DFT results

At the r²SCAN level, Fe2 Ga3 (space group #164) shows a mean atomic volume of 14.7 Å3/atom.
At the r2SCAN+rVV10 level, Ca1 Ge1 O4 Pb1 (space group #62) shows a computed band-gap energy of 3.38 eV.
According to GGA-PBEsol, In2 Ni1 Y1 (space group #107) has an enthalpy of formation of -0.50 eV/atom.
According to r2SCAN+rVV10, Be1 Cu2 Ge1 Se4 (space group #121) has a calculated density of 5.43 g/cm3, a signed distance to the hull of all other phases (positive above) of 35 meV per atom, a cohesion energy of 3.80 eV/atom and a density of states at the Fermi energy of 0.01 per eV per atom.
According to HSE06+D3, rubidium sulfide (space group #194) has a mean atomic volume of 36.0 Å3/atom. Experimentally, Rb2S (Fm-3m) has a volume of 37.31 Å³/atom (diffraction).
According to the study of a defect in HSE06 (with r2SCAN's lattice and size correction), O(N) in Ag1 N2 P1 (space group #122) has a HSE06 depth of the O donor level below the CBM of 0.97 eV, an acceptor transition level of the defect above the valence band maximum (HSE06) of 2.39 eV and a deepest defect level from the nearest band edge (HSE06) of 0.97 eV.
According to r²SCAN, Y7Ir6 (space group R-3m) (no spin) has a bulk elastic modulus of 95 GPa.
According to r²SCAN, SrGeO3 (space group P-1) has a shear modulus μ of 32 GPa and an elastic modulus of 86 GPa.
At the HSE06, with the vacuum from r2SCAN+rVV10 level, the (0 0 1) surface plane of Nb2 S5 Se1 (space group #2) (against: TiO2) shows a HSE06 ionization potential of 5.34 eV and an electron affinity χ calculated with HSE06 of 4.27 eV.
At the r2SCAN+rVV10 level, the (11-22) surface of CaMgCu2P2 (space group P-3m1) shows a surface energy of 1.14 J m-2.
According to HSE, Ac1 In1 O3 (space group #62) has a computed band-gap energy of 3.92 eV.
At the GGA-PBEsol level, As3 La1 Zn3 (space group #12) shows a computed band-gap energy of 0.00 eV.
At the the study of a defect (r2SCAN, against HSE06's band edges, with one trapped carrier's self-interaction removed) level, H(i) in boron phosphide (space group #136) shows a defect formation energy at mid-gap under the most favorable growth conditions of 2.56 eV.
At the HSE level, In7 O12 Sc1 (space group #15) shows a computed minimum direct band gap of 3.10 eV and a computed band gap including spin-orbit coupling of 3.02 eV.
According to r2SCAN+rVV10, the (1 2 0) surface plane of Br6 Cs1 In3 (space group #58) (remark: perhaps lowered by a distortion) has a surface energy of 0.19 J m-2.
According to r²SCAN, the (112) surface of CoCuAl2 (space group Cmme) (no spin) has an E_vac − EF of 4.53 eV.